DFT results

With DFT-HSE06, we obtain for Na2IrF6 (sodium hexafluoroiridate(IV)) (space group P-31m, No. 162) a calculated E_g of 2.2 eV. With DFT-HSE06, we obtain for CuGaOS (space group P21/c, No. 14) a calculated E_g of 1.3 eV. With DFT-r2SCAN, we obtain for chalcopyrite silver indium sulfide a calculated E_g of 0.8 eV. Measurements on it find a band gap of 1.87 eV (300 K). With DFT-r2SCAN, we obtain for ThFe4Co (space group P-6m2, No. 187) a calculated E_g of 0.0 eV. Calculations on ZnIn2SnP4 (space group I-4, No. 82) with DFT-HSE06 yield a calculated E_g of 1.5 eV. With r2SCAN+rVV10, we obtain for Te17Se12 (space group P1, No. 1) a calculated E_g of 0.7 eV. With DFT-HSE06, we obtain for GdScO3 (space group Pnma) a calculated E_g of 6.2 eV. Calculations on Y2FeIr3 (space group P63/mmc) with DFT-r2SCAN yield a calculated E_g of 0.0 eV. With DFT-r2SCAN, we obtain for CaMnSe2 (space group R-3m) a calculated E_g of 1.9 eV. Calculations on Zn4Se3S (space group R3m, No. 160) with DFT-HSE06 yield a calculated E_g of 2.4 eV. Calculations on SrMg2N2 (space group P-3m1, No. 164) with DFT-HSE06 yield a calculated E_g of 3.0 eV. With DFT-r2SCAN, we obtain for Y4NiMn3O12 (space group P-1, No. 2) a calculated E_g of 0.0 eV. Calculations on LiAlSeS (space group Pmm2, No. 25) with DFT-HSE06 yield a calculated E_g of 3.2 eV. Calculations on Ruddlesden–Popper Sr3V2O7 (space group I4/mmm) with DFT-HSE06 yield a calculated E_g of 2.5 eV. Calculations on Ag4CdGe2S7 (space group Cc, No. 9) with DFT-r2SCAN yield a calculated E_g of 1.1 eV. With DFT-HSE06, we obtain for Ba3ZrNb2O9 (space group P-3m1) a calculated E_g of 0.0 eV. With DFT-HSE06, we obtain for BaCdPF (space group P4/nmm) a calculated E_g of 1.9 eV. Calculations on KAs4O6(N3) (space group P6/mmm, No. 191) with DFT-r2SCAN yield a calculated E_g of 3.4 eV. With DFT-HSE06, we obtain for Sb2Se2S (space group Pnma, No. 62) a calculated E_g of 1.6 eV. Experimentally, Sb2Se2S (alloy, Pnma) has a band gap of 1.25 eV (nanostructure, optical absorption). With DFT-HSE06, we obtain for GaSI (space group Pnnm, No. 58) a calculated E_g of 1.9 eV. With DFT-HSE06, we obtain for Na2H(BH4) (space group R3m) a calculated E_g of 4.7 eV. Calculations on Ca3Bi2O (space group Cmcm, No. 63) with HSE06 with spin-orbit coupling yield a calculated E_g of 0.0 eV. With DFT-HSE06, we obtain for KBBr3 (space group P21/c) a calculated E_g of 5.6 eV. With DFT-HSE06, we obtain for Bi14CrO24 (space group P1, No. 1) a calculated E_g of 3.2 eV. Calculations on Ba3P6O6N8 (space group P-3) with DFT-HSE06 yield a calculated E_g of 6.0 eV. Calculations on HfNb2C2 (space group R-3m, No. 166) with DFT-r2SCAN yield a calculated E_g of 0.0 eV. With DFT-r2SCAN, we obtain for AgInSiS4 (space group I-4, No. 82) a calculated E_g of 2.2 eV. With DFT-r2SCAN, we obtain for Ruddlesden–Popper Ca3Mn2O7 (space group Cmc21, No. 36) a calculated E_g of 1.4 eV. When it is measured, the band gap is 1.29 eV (polycrystal, 295 K, diffuse reflectance). Calculations on Sr(H2PO2)2 (strontium hypophosphite) (space group C2/c, No. 15) with DFT-HSE06 yield a calculated E_g of 7.0 eV. Calculations on Ag3Ga (space group P-6m2) with DFT-r2SCAN yield a calculated E_g of 0.0 eV. With r2SCAN+rVV10, we obtain for KNa2YI6 (space group R3, No. 146) a calculated E_g of 3.8 eV. With HSE06 with spin-orbit coupling, we obtain for olivine-type CaYGaO4 a calculated E_g of 5.4 eV.